DFT results

PET-OMat-S (machine-learned potential) gives tetragonal zirconium vanadium nitride (ZrV2N3) in P4/mmm, #123 an elastic stiffness coefficient c44 of 99.53 GPa, a Hill-averaged Poisson ratio of 0.274, a speed of sound (longitudinal, polycrystalline) of 8.064 km/s, a transverse sound velocity v_t of the polycrystalline aggregate of 4.500 km/s and an elastic-constant Debye temperature T_D of 689.0 K. r2SCAN meta-GGA predicts that AlZn in I41/amd has a mean atomic volume of 15.3 A^3/atom. PET-MAD-S 1.6 (machine-learned potential) gives tetragonal thallium silver selenide (TlAgSe) in P4/nmm, #129 a lowest zone-centre optic mode frequency (negative when imaginary) of 27.01 cm⁻¹. r2SCAN+SOC gives trigonal barium magnesium copper phosphide (BaMgCu2P2) in P-3m1, #164 (+1% biaxial strain in the (11-20) plane, other dimensions held) a density of states within about 0.2 eV of the Fermi energy of 0.084 states/eV per atom. GGA-PBEsol predicts that tetragonal rubidium cesium silver phosphide (RbCsAg4P2) in I-4m2, #119 has a formation energy from the elements of -0.14 eV/atom. GGA-PBEsol predicts that L10 AuCu in P4/mmm, #123 has a density of states within about 0.2 eV of the Fermi energy of 0.280 states/eV per atom and an avg. Fermi velocity v_F of 9.556 10⁵ m/s. r2SCAN meta-GGA gives tetragonal CsRbH2Br4 in I422, #97 a m_e* of 0.37 m_0. PET-OMat-S+D3(BJ) (machine-learned potential) gives monoclinic Sc4N2O3 in C2/m, #12 a mean atomic volume of 12.4 A^3/atom. r2SCAN meta-GGA gives LuSe2 in C2/m an average first-shell bond length around the Se site of 2.751 Å. r2SCAN meta-GGA gives NaAuF4 in I4/mcm a ⟨ε_∞⟩ of 2.480, a directionally averaged long-wavelength refractive index of 1.575 and an extraordinary minus ordinary refractive index of 0.046. r2SCAN+rVV10 predicts that trigonal ordered GeI0.5Br1.5 in P-3m1, #164 has a m_e* of 0.36 m_0. r2SCAN meta-GGA gives monoclinic yttrium lutetium gallium boride (Y3LuGa2B2) in Cm, #8 a mean atomic volume of 19.8 A^3/atom. revTPSS gives rhombohedral barium hafnium antimonide (BaHfSb2) in R-3m, #166 a mean atomic volume of 31.4 A^3/atom. GGA-PBEsol predicts that trigonal Al2NP in P3m1, #156 (at 2.5 GPa) has a mean atomic volume of 14.6 A^3/atom. WC gives tetragonal barium gold oxide (BaAu2O4) in I41/a, #88 (-1.2% uniaxial strain along [001]) an E(ε) − E(0) of 1.106 meV/atom and a longitudinal stress in uniaxial tension (+) or compression (−) of -1.940 GPa. r2SCAN meta-GGA gives monoclinic magnesium yttrium fluoride (MgY2F8) in C2/m, #12 a unit-cell parameter a of 9.401 Å, a cell parameter along the b axis of 7.014 Å, a cell length c of 4.550 Å, a calculated density of 4.142 g/cm^3, a ⟨d_NN⟩ of 2.043 Å and a β (conventional cell) of 108.8 °. r2SCAN meta-GGA gives NaAsSe3 in C2/m a mean atomic volume of 27.5 A^3/atom. HSEsol gives tetragonal scandium indium aluminum nitride (ScInAl2N4) in P-4m2, #115 (+1.6% biaxial strain in the (001) plane) a computed min. direct gap of 3.159 eV. AM05 predicts that tetragonal Zr6WPt intermetallic in I4/mmm, #139 (-2.4% uniaxial strain along [110]) has a density of states within about 0.2 eV of the Fermi energy of 1.135 states/eV per atom. r2SCAN meta-GGA predicts that kesterite Cu2CdGeS4 has a mean atomic volume of 19.8 A^3/atom. When Cu2CdGeS4 (Pmn21) is measured, the volume is 19.85 Å³/atom (diffraction). r2SCAN meta-GGA predicts that rhombohedral ordered AlSb0.625As0.375 in R3, #146 (remark: doubtful: the gap is so narrow that the bands may be inverted) has a hole effective mass m_h* harmonically averaged over directions of 0.115 m_0. HISS predicts that PtPdIn in C2/m (+1.8% shear strain between [010] and [001]) has a computed band gap of 0.00 eV. GGA-PBEsol gives Ba3Ti2O7 in Fmm2 a mean atomic volume of 14.0 A^3/atom. HSE06 hybrid DFT predicts that rhombohedral Ti2V3Ni intermetallic in R-3m, #166 has a mean atomic volume of 13.9 A^3/atom.